{"compound": "ordered InP0.6As0.4", "space_group": "#119", "system": "uniaxial [100] strain of -1%", "method": "PBE", "volume [Å³ per atom]": 27.6}
{"compound": "Al2NbNi4Ti", "space_group": "#166", "method": "PET-OMat-S (machine-learned potential)", "lowest optical phonon at the zone centre (negative if imaginary) [cm⁻¹]": 81.83}
{"compound": "ordered Sn0.75Si0.25O2", "space_group": "#47", "system": "(010) in-plane biaxial strain of +2%", "method": "PBE", "volume [Å³ per atom]": 11.8}
{"compound": "MoP", "space_group": "P63/mmc", "system": "started as P63mc", "method": "PBEsol", "volume [Å³ per atom]": 14.1, "experiment": "MoP (P-6m2): volume = 14.35 Å³/atom (diffraction)"}
{"compound": "ordered Hf0.5Ti0.5O2", "space_group": "#119", "method": "SevenNet-0 (machine-learned potential)", "volume [Å³ per atom]": 13.0}
{"compound": "In2LuMnNi4", "space_group": "#166", "system": "(0001) in-plane biaxial strain of +1.6%", "method": "PBE", "lattice constant a [Å]": 4.472, "lattice constant c [Å]": 21.58, "density [g/cm³]": 9.252, "mean distance to the nearest neighbour [Å]": 2.595, "shortest distance from Ni to its first shell of neighbours [Å]": 2.533, "longest distance from Ni to its first shell of neighbours [Å]": 3.095}
{"compound": "AgTe3", "space_group": "#229", "system": "uniaxial [111] strain of -0.75%", "method": "LDA", "remark": "doubtful", "density of states within about 0.2 eV of the Fermi level [states/eV per atom]": 0.383, "mean Fermi velocity [10⁵ m/s]": 8.463}
{"compound": "BiNaSSe", "space_group": "#109", "system": "(110) in-plane biaxial strain of -1%", "method": "PBEsol", "hole mass (harmonic mean over directions) [m_e]": 0.141, "energy relative to the unstrained cell [meV/atom]": 1.326, "mean in-plane stress, positive in tension [GPa]": -0.756}
{"compound": "Mg3ZnO4", "space_group": "Pm-3m", "system": "-3% uniaxial strain along [111]", "method": "PBE", "energy relative to the unstrained cell [meV/atom]": 8.345, "uniaxial stress, positive in tension [GPa]": -8.820}
{"compound": "LuTaO4", "space_group": "P-4m2", "system": "at 1.5 GPa", "method": "GW (G0W0@PBE)", "remark": "doubtful: the step to a band edge, which was taken from another method's bands, may not hold here", "theoretical band gap [eV]": 2.25}
{"compound": "beta-gallium oxide", "system": "uniaxial [010] strain of +3%, laterally clamped", "method": "PBE", "energy relative to the unstrained cell [meV/atom]": 8.578, "uniaxial stress, positive in tension [GPa]": 8.502}
{"compound": "ordered Ga0.5Al0.5N", "space_group": "#156", "method": "PBEsol", "mean electron effective mass [electron masses]": 0.25}
{"compound": "AlCr4CuS8", "space_group": "#216", "system": "pressure: 6 GPa", "method": "PBE", "largest spin moment on one atom [μB]": 2.846, "experiment": "AlCr4CuS8 (F-43m) at ambient pressure: ordered moment = 2.2 μB (for Cr, 2 K, powder neutron diffraction)"}
{"compound": "InSbSe2Te", "space_group": "#160", "method": "LDA", "remark": "doubtful: the gap is so narrow that the bands may be crossed or inverted", "theoretical smallest direct gap [eV]": 0.274}
{"compound": "CdZn5Te6", "space_group": "P3m1", "method": "LDA", "shear modulus (Hill average) [GPa]": 23.13, "Young's modulus (Hill average) [GPa]": 60.57, "elastic constant C11 [GPa]": 85.01, "elastic constant C12 [GPa]": 39.51, "elastic constant C13 [GPa]": 30.51}
{"compound": "RuPd2Co3Si3", "space_group": "Amm2", "method": "MACE-MPA-0 (machine-learned potential)", "formation energy [eV per atom]": -0.47}
{"compound": "Co2IrRh", "space_group": "#166", "system": "under +1.5% shear between [0001] and [1-100]", "method": "PBE", "density of states within about 0.2 eV of the Fermi level [states/eV per atom]": 1.439, "mean Fermi velocity [10⁵ m/s]": 3.510, "spin polarisation near the Fermi level [%]": -13.57, "largest spin moment on one atom [μB]": 1.571}
{"compound": "LiFePO4 (lithium iron phosphate)", "space_group": "#148", "system": "(0001) in-plane biaxial strain of +1.5%", "method": "PBE", "remark": "not the ground state", "lattice constant a [Å]": 4.994, "lattice constant c [Å]": 23.36, "density [g/cm³]": 3.115, "mean distance to the nearest neighbour [Å]": 1.672, "shortest distance from Li to its first shell of neighbours [Å]": 1.823, "longest distance from Li to its first shell of neighbours [Å]": 1.823, "experiment": "unstrained LiFePO4 (triphylite, Pnma): density = 3.6 g/cm³"}
{"compound": "PtPd3Si4", "space_group": "Pm", "system": "+3.6% biaxial strain in the (010) plane, other dimensions held", "method": "r2SCAN", "density of states within about 0.2 eV of the Fermi level [states/eV per atom]": 0.275, "energy relative to the unstrained cell [meV/atom]": 41.26, "mean in-plane stress, positive in tension [GPa]": 11.07}
{"compound": "RhRu9", "space_group": "#187", "system": "(0001) plane strained biaxially by -3%, remaining dimensions unchanged", "method": "LAK", "density of states within about 0.2 eV of the Fermi level [states/eV per atom]": 0.749}
{"compound": "CaCo3Ga8Lu2", "space_group": "#71", "method": "PBE", "lattice constant a [Å]": 4.099, "lattice constant b [Å]": 9.678, "lattice constant c [Å]": 12.12}
{"compound": "WO3", "space_group": "P4/nmm", "method": "PBEsol", "remark": "doubtful: it includes the strain energy of another functional's geometry", "energy relative to the P1 structure [meV/atom]": -36.80}
{"compound": "BaSrFeBiO6", "space_group": "F-43m", "system": "at 4 GPa", "method": "PBEsol", "remark": "not the ground state", "net magnetic moment [μB per atom]": 0.29}
{"compound": "cubic cesium manganese fluoride", "method": "PBEsol", "remark": "not the ground state", "theoretical band gap [eV]": 1.69}